Simulation summary

C18H10Br2O2S2 (P21/c) by r2SCAN+D3(BJ)-ATM => average electron effective mass 1.49 m_e
SnCdPbS3 (P3m1) by r2SCAN => average electron effective mass 0.27 m_e
ordered CuGa0.5Al0.5SSe (C2) by mBEEF => average electron effective mass 0.19 m_e
BaMoO4 (I41/a), at 16 GPa by HSE06 => average electron effective mass 1.71 m_e
Ca3SnHf2O9 (P4/mmm), at 1.5 GPa by PBEsol => average electron effective mass 0.39 m_e
Ca3Sc3Ge2TaO14 (P321) by r2SCAN => average electron effective mass 0.59 m_e
CrCsSO6 (P312) by PBEsol (remark: doubtful: the gap is so narrow that the bands may be inverted) => average electron effective mass 2.14 m_e
C18H10Cl2O2Se2 (P-1) by rVV10 (remark: doubtful) => average electron effective mass 5.25 m_e
ordered In0.4Al0.6As0.8Sb0.2 (Imm2), in the Ga2Al3As4Sb lattice by LAK => average electron effective mass 0.28 m_e
Se (C2221) by TASK => average electron effective mass 0.74 m_e
TeSeO4 (C2) by r2SCAN+D3(BJ) => average electron effective mass 0.45 m_e
BiOF (bismuth oxyfluoride) (R-3m) by PBEsol => average electron effective mass 0.51 m_e
C4H6N2S2Sn (Pmmn) by HSE06+D3 => average electron effective mass 1.12 m_e
MoSe2 (molybdenum diselenide) (P-6m2) by r2SCAN+D3(BJ) => average electron effective mass 0.68 m_e; vs expt.: MoSe2 (1H monolayer, P63/mmc): electron mass = 0.8 m_e (monolayer, temperature dependence of Shubnikov-de Haas oscillation amplitude)
CdCu2SiSSe3 (Cm) by PBEsol => average electron effective mass 0.09 m_e
Rb3K2CuAsP (R-3m), R-3m order with 100% unlike pairs by LDA => average electron effective mass 0.18 m_e
SnC (tin carbide) (P3m1) by r2SCAN+D3(BJ) => average electron effective mass 0.09 m_e
C10H10Br2N2 (P-1), under 1 GPa by LDA => average electron effective mass 2.07 m_e
C-type lutetium pyrosilicate, +2.25% [001]/[010] shear strain by r2SCAN+rVV10+SOC => average electron effective mass 0.48 m_e
CsAlTe2 (C2/c) by TASK => average electron effective mass 0.82 m_e
FeNb2S6 (Cm), -0.8% uniaxial strain along [010] by r2SCAN+D3(BJ) (remark: doubtful) => average electron effective mass 0.98 m_e
C5H12N2S (P21/c), under 0.5 GPa by r2SCAN+D4 (remark: doubtful) => average electron effective mass 3.15 m_e
vacancy-ordered double perovskite rubidium hexachloroplatinate (Fm-3m), -0.5% equibiaxial strain in (001) by HSE06 (remark: doubtful) => average electron effective mass 0.70 m_e
Mn2BaF6 (P-31m), in the SrMn2F6 lattice by PBEsol => average electron effective mass 0.52 m_e
SrSiO3 (Pm-3m) by MS2 => average electron effective mass 0.31 m_e
Pb2Cd3Se4Te (R3m) by PBEsol (remark: doubtful: the gap is so narrow that the bands may be inverted) => average electron effective mass 0.18 m_e
C4H10Se (P21), under 3 GPa by mTASK => average electron effective mass 1.34 m_e
Cl (I-43m) by rev-vdW-DF2 => average electron effective mass 0.93 m_e
montroydite (mercuric oxide), -2.4% equibiaxial strain in (010) by LMBJ => average electron effective mass 1.58 m_e
BeTe (F-43m), -1.2% uniaxial strain along [110] by HSE06 => average electron effective mass 0.34 m_e
ordered MgSe0.5S0.5 (P-4m2), ε_[100] = -1%, uniaxial by mBEEF => average electron effective mass 0.30 m_e
Si2CN4 (Aea2), -1% uniaxial strain along [010] by r2SCAN => average electron effective mass 1.02 m_e